DFT results

Q: What does DFT (r2SCAN) give for InN (space group P4_2/mnm)?
A: The V/N is 16.4 A^3/atom.
Experimentally, InN (P63mc) has a volume of 15.39 Å³/atom (diffraction).

Q: What does DFT (PBEsol) give for Pb3CdSe4 (space group I4/mmm) (I4mm order)?
A: The V/N is 27.0 A^3/atom.

Q: What does DFT (PBEsol) give for TiAuB (space group P-3m1)?
A: The V/N is 12.7 A^3/atom.

Q: What does DFT (r2SCAN) give for Sc3InAl2N6 (space group Amm2) (under uniaxial strain of -2.4% in the [010] direction)?
A: The V/N is 10.6 A^3/atom.

Task: estimate the r2SCAN+D3(BJ) result for Ba3GeAlSn2 (space group Imm2) (under uniaxial strain of -3% in the [100] direction).
Answer: V/N 33.8 A^3/atom

Q: What does DFT (PBEsol) give for Co5Ni2Si2Ge2 (space group P3m1)?
A: The V/N is 11.3 A^3/atom.

Q: What does rev-vdW-DF2 give for NbSn2S3Se3 (space group R3) (at 4 GPa)?
A: The V/N is 22.2 A^3/atom.

Q: What does PET-OMAD-S (machine-learned potential) give for Au2SiS2Se (space group Imm2)?
A: The V/N is 21.5 A^3/atom.

Task: estimate the DFT (r2SCAN) result for Ag2Te2O7 (space group Imma) (ε_biax = +1.5% in the (001) plane).
Answer: V/N 13.0 A^3/atom

Task: estimate the DFT (LDA) result for AlB3N3As (space group P-6m2).
Answer: V/N 13.5 A^3/atom

Task: estimate the DFT (r2SCAN) result for InAl4N2As3 (space group R3m).
Answer: V/N 18.5 A^3/atom

Task: estimate the DFT (PBEsol) result for Sr2CaNP (space group Imma).
Answer: V/N 23.4 A^3/atom

Task: estimate the DFT (PBEsol) result for CaScAu (space group P-62m).
Answer: V/N 23.8 A^3/atom

Task: estimate the SG4 result for In4GeSb2Te (space group I-42m).
Answer: V/N 33.4 A^3/atom

Task: estimate the DFT (r2SCAN) result for Fe2Co5Ni3 (space group P3m1).
Answer: V/N 10.9 A^3/atom

Q: What does GFN1-xTB (tight binding) give for GaAl4NAs4 (space group Imm2)?
A: The V/N is 19.7 A^3/atom.